DFT results

SevenNet-l3i5 (machine-learned potential) run on Mg4CuGaO6 in P2/m, at 8 GPa finished: V/N = 9.4 Å³ per atom
SevenNet-0 (machine-learned potential) run on Pb₂FeNbO₆ in P4/mmm, biaxial ε∥ = +0.5%, (100) plane finished: V/N = 13.4 Å³ per atom
PET-OMat-S (machine-learned potential) run on ThGeSe in I4/mmm, uniaxial strain ε = +1.2% along [100] finished: V/N = 24.5 Å³ per atom
MEAM (force field) run on wurtzite AlN in P63mc, +0.75% uniaxial strain along [11-20] finished: V/N = 10.5 Å³ per atom; vs experiment: unstrained AlN (P63mc): volume 10.43 Å³/atom (diffraction)
MACE-MPA-0 (machine-learned potential) run on PbCdS₂ in R-3m finished: V/N = 23.6 Å³ per atom
DFT (LDA) run on rock-salt InN in Fm-3m finished: V/N = 12.4 Å³ per atom; vs experiment: InN (P63mc): volume 15.39 Å³/atom (diffraction)
GFN1-xTB (tight binding) run on CSi7 in Amm2, -1% uniaxial strain along [010] finished: V/N = 19.0 Å³ per atom
MACE-MPA-0+D3(BJ) (machine-learned potential) run on AgCu3O2 in R-3m, at 8 GPa finished: V/N = 12.8 Å³ per atom